rhombohedral perovskite caesium germanium iodide, biaxial ε_∥ = +0.5%, (11-20) plane by MACE-MPA-0 (machine-learned potential) => volume per atom 46 Å³ per atom; vs measured: unstrained CsGeI3 (R3m): volume 42.79 Å³/atom (293 K, diffraction)
Mo2Se3Te (space group P3m1), P3m1 order with 24% unlike pairs by LDA (remark: doubtful: it includes the strain energy of another functional's geometry) => configurational energy relative to the ordered P3m1 structure containing 6% unlike pairs -0.002 meV per atom